Calculated properties

[HSE06+D3] rhombohedral AlAsO₃ (aluminium arsenite) in R3̄, no. 148: calculated least direct gap = 5.69 eV, density = 4.15 g/cm³, energy above competing phases = 10 meV/atom
[HSE06] SrHCl in P4/nmm: calculated least direct gap = 5.07 eV
[HSE06] tetragonal Ba₂HfSe₄ in I4/mmm, no. 139: calculated least direct gap = 1.34 eV
[HSE06] tetragonal Y₂CrO₆ in I4̄2m, no. 121: calculated least direct gap = 3.96 eV
[HSE06] monoclinic K₃LaV₂O₈ in C2/m, no. 12: calculated least direct gap = 5.07 eV
[r2SCAN] KBiIr2O6 in R-3: calculated least direct gap = 1.09 eV
[HSE06] monoclinic Ba₂HIO₆ in Cm, no. 8: calculated least direct gap = 4.24 eV
[HSE06] FeOCl-type zirconium nitride iodide: calculated least direct gap = 2.19 eV
[r2SCAN] rhombohedral YAcAl₂O₆ in R32, no. 155: calculated least direct gap = 4.95 eV
[r2SCAN] monoclinic Li₂SnO₃ (lithium metastannate) in C2/m, no. 12: calculated least direct gap = 4.24 eV
[HSE06] tetragonal Na₃MgSbTe in P4/nmm, no. 129: calculated least direct gap = 2.12 eV
[HSE06] tetragonal Li₂BaTiS₄ in I4̄2m, no. 121: calculated least direct gap = 3.18 eV
[r2SCAN] Li2TiTeO6 in Pnn2: calculated least direct gap = 3.01 eV [lab value: band gap = 3.67 eV]
[r2SCAN+rVV10] Rb3SbTe4 in P1: calculated least direct gap = 1.41 eV
[HSE06] orthorhombic InGaS₃ in Cmc2₁, no. 36: calculated least direct gap = 2.92 eV [lab value: InGaS3 (P61): band gap = 2.73 eV (imaging spectroscopic ellipsometry)]
[HSE06] antifluorite Li2S in Fm-3m: calculated least direct gap = 5.40 eV
[HSE06] tetragonal SrAl₂S₄ (strontium thioaluminate) in I422, no. 97: calculated least direct gap = 5.02 eV
[HSE06] LiBiZrF8 in I-4: calculated least direct gap = 7.35 eV
[HSE06] trigonal CaSn₂N₂ in P3̄m1, no. 164: calculated least direct gap = 2.11 eV
[HSE06] MgCd3Te4 in P-43m: calculated least direct gap = 2.01 eV
[HSE06] rhombohedral Co₃AlO₆ in R3, no. 146: calculated least direct gap = 3.95 eV
[HSE06] tetragonal lanthanum fluoroselenide: calculated least direct gap = 1.97 eV [lab value: band gap = 2.2 eV]
[r2SCAN] monoclinic TlAlCr₂O₈ in C2/m, no. 12: calculated least direct gap = 2.69 eV
[r2SCAN] tetragonal Ba₃ZrO₅ in P4/mmm, no. 123: calculated least direct gap = 3.17 eV